## orthorhombic V2O5 (space group Cmmm)
DFT (PBEsol) results
cell volume per atom: 11.3 Å3/atom
observed: V2O5 (Pmmn): volume = 12.91 Å³/atom (diffraction)

## face-centered cubic Zr
DFT (PBE) results
cell volume per atom: 23.2 Å3/atom
observed: Zr (Im-3m): volume = 23.72 Å³/atom (diffraction)

## Cd3ZnTe4 (space group P3m1)
Stillinger-Weber (force field) results
cell volume per atom: 32.4 Å3/atom

## hexagonal SnO2 (space group P6_422)
DFT (PBEsol) results
cell volume per atom: 22.7 Å3/atom
observed: SnO2 (P42/mnm): volume = 11.97 Å³/atom (diffraction)

## monoclinic CuInF4 (space group C2/m), (001) biaxial strain, ε = -0.8%
DFT (LDA) results
cell volume per atom: 12.9 Å3/atom

## tetragonal CoPd3 (space group P4/mmm), under 4 GPa
EAM (force field) results
cell volume per atom: 13.8 Å3/atom

## TiN, (001) biaxial strain, ε = +3%
DFT (LDA) results
cell volume per atom: 9.5 Å3/atom
observed: unstrained TiN (Fm-3m): volume = 9.51 Å³/atom (diffraction)

## orthorhombic Zr2Ti2NbN5 (space group Immm), (100) biaxial strain, ε = +3%
DFT (r2SCAN) results
cell volume per atom: 11.3 Å3/atom

## rhombohedral Al5BN6 (space group R3), +2.4% strain applied along the [0001] axis
PET-MAD-S 1.6+D3(BJ) (machine-learned potential) results
cell volume per atom: 9.6 Å3/atom

## hexagonal TiMoN2 (space group P-6), (0001) biaxial strain, ε = +1.6%
DFT (PBEsol) results
cell volume per atom: 10.6 Å3/atom

## orthorhombic Pt3NiCu8 (space group Pmmm), +0.75% strain applied along the [100] axis
DFT (PBEsol) results
cell volume per atom: 12.4 Å3/atom

## hexagonal EuAgAs (space group P6_3/mmc)
DFT (r2SCAN) results
remark: doubtful: the cell isn't fully relaxed
cell volume per atom: 23.5 Å3/atom
observed: volume = 23.86 Å³/atom (diffraction)

## tetragonal NaBiTi2O6 (space group P4/mmm)
DFT (PBEsol) results
cell volume per atom: 11.5 Å3/atom

## WTiV2Si4 (space group Pmm2)
DFT (PBEsol) results
cell volume per atom: 13.6 Å3/atom

## Hf3ZrO8 (space group Pm-3m)
PBE+U results
cell volume per atom: 10.9 Å3/atom

## rock-salt GeSe, under 1 GPa
DFT (r2SCAN) results
cell volume per atom: 21.8 Å3/atom
observed: GeSe (Pnma) at ambient pressure: volume = 22.57 Å³/atom (diffraction)

## trigonal ordered ZnS0.5Te0.5 (space group P3m1)
PET-MAD-S 1.6 (machine-learned potential) results
cell volume per atom: 23.9 Å3/atom

## tetragonal Ti2CN (space group P4/mmm), under 8 GPa
DFT (PBE) results
cell volume per atom: 9.6 Å3/atom

## rhombohedral Nb2Co3Ag (space group R-3m), -0.5% strain applied along the [1-100] axis
MACE-MPA-0 (machine-learned potential) results
cell volume per atom: 14.1 Å3/atom

## orthorhombic Ga2AlPAs2 (space group Imm2), (001) biaxial strain, ε = +0.5%
GFN1-xTB (tight binding) results
cell volume per atom: 22.9 Å3/atom

## demicheleite-(Cl) (BiSCl) (space group Pnma), under 3 GPa
PBE+D3 results
cell volume per atom: 24.1 Å3/atom
observed: BiSCl (Pnma) at ambient pressure: volume = 25.33 Å³/atom (diffraction)

## orthorhombic FeCoPtNi (space group Pmmm), +1% strain applied along the [010] axis
EAM (force field) results
cell volume per atom: 11.7 Å3/atom

## trigonal Cd4Mg2S3Se3 (space group P3m1)
PET-OMat-S (machine-learned potential) results
cell volume per atom: 27.0 Å3/atom

## LaFeO3 (space group R3m)
revTPSS results
cell volume per atom: 12.1 Å3/atom
observed: LaFeO3 (Pnma): volume = 12.11 Å³/atom (diffraction)